Simulation summary

Formula; Space group; System; Theory; Remark; Result; expt.
orthorhombic BaHf₂O₅; Cmmm, orthorhombic; -; HSE06; -; calculated lowest direct bandgap 5.06 eV; -
tetragonal BaCu₂SeS; P4/nmm, tetragonal; -; r2SCAN, quasi-harmonic to first order; -; "r²SCAN orientation-averaged coefficient of linear thermal expansion at 300 K 24.6 ×10⁻⁶ K⁻¹; average Grüneisen parameter at 300 K (r2SCAN) 2.46; (∂P/∂T)_V at 300 K (r2SCAN) 4.81 MPa/K"; -
tetragonal MgPt₂Be; P4/mmm, tetragonal; -; r2SCAN; -; volume per atom 13.4 Å³/atom; -
A15 Ti₃Sb; -; -; PBEsol; -; volume per atom 17.1 Å³/atom; volume = 17.76 Å³/atom (diffraction)
tetragonal Hg₂SnF₆; I4/mmm, tetragonal; -; HSE06; -; calculated lowest direct bandgap 2.81 eV; -
hexagonal BeB₂; P6₃mc, hexagonal; -; r2SCAN; -; "density ρ 2.22 g/cm3; cohesion energy 5.44 eV atom⁻¹; total density of states (TDOS) at EF 0.079 per eV per atom"; BeB2 (phase not stated): density = 2.42 g/cm³ (theoretical density)
NaTi2S4; P2/m; -; r2SCAN+rVV10; -; volume per atom 19.8 Å³/atom; -
rhombohedral SrSiH₆; R3̄m, rhombohedral; -; rev-vdW-DF2; -; ΔHf -0.24 eV atom⁻¹; -
monoclinic As₂Se₃; C2, monoclinic; -; r2SCAN+rVV10; -; volume per atom 26.7 Å³/atom; As2Se3 (P21/c): volume = 25.93 Å³/atom (diffraction)
monoclinic RbMnS₂; C2/c, monoclinic; -; r2SCAN+rVV10; -; "density ρ 3.10 g/cm3; formation energy with respect to competing phases 51 meV/atom; cohesion energy 3.76 eV atom⁻¹"; -
Tl4UO5; I4/m; -; r2SCAN; -; magnetic moment 0.00 Bohr magnetons per atom; -
tetragonal CsKCl₂F₂; I4mm, tetragonal; -; r2SCAN; -; magnetic moment 0.00 Bohr magnetons per atom; -
Na3LuTiO5; C2; -; HSE06; -; calculated VBM–CBM gap 4.95 eV; -
cubic LaNiBi; F4̄3m, cubic; -; r2SCAN; -; magnetic moment 0.00 Bohr magnetons per atom; -
grumiplucite (Bi₂HgS₄); -; -; r2SCAN+rVV10; without LO-TO splitting; highest phonon wavenumber at q = 0 (without LO–TO splitting) 349 cm-1; -
tetragonal Li₂PtH₄; P4/mmm, tetragonal; -; r2SCAN+rVV10; -; ΔHf -0.47 eV atom⁻¹; -
orthorhombic RuRhSb₂; Pmc2₁, orthorhombic; -; r2SCAN+rVV10; -; magnetic moment 0.00 Bohr magnetons per atom; -
trigonal Sr₂PbSe₃; P3̄m1, trigonal; -; r2SCAN+rVV10; -; "lowest zone-centre optical mode frequency 45 cm-1; highest zone-centre phonon wavenumber with the longitudinal-optical (LO) correction 201 cm-1"; -
CeCl2F6; I-42m; -; r2SCAN+rVV10; -; volume per atom 15.3 Å³/atom; -
orthorhombic Nb₂Pd; Fmmm, orthorhombic; wavelength: 633, thickness: 10; PBEsol; -; "CIELAB chroma C*ab 5; solar absorption efficiency of a flat surface 33 %; luminous transmittance in daylight (10 nm film) 15 %; spectral width of the hyperbolic region 0.00 eV; reflectance contrast between polarisations at 633 nm 6 points; volume-normalized absorption cross-section of a small spherical particle in water, averaged over λ = 400–700 nm 11.6 μm² per μm³"; -
monoclinic RhIrO₄; P2₁/c, monoclinic; -; r2SCAN; -; magnetic moment 0.00 Bohr magnetons per atom; -
LiMg2Ni2Sb2; R3m; -; PBEsol; -; ΔHf -0.43 eV atom⁻¹; -
monoclinic SrPbB₈O₁₄; Pm, monoclinic; -; r2SCAN; -; calculated VBM–CBM gap 5.42 eV; -
rhombohedral Zr₄C₂NH; R3̄m, rhombohedral; -; r2SCAN+rVV10; -; "maximum magnetic moment on an individual atom 0.09 μB; net magnetization 0.06 T; absolute value of the spin polarization at EF 27 %; energy by which FM order is favored over the best competing order 5 meV per magnetic atom"; -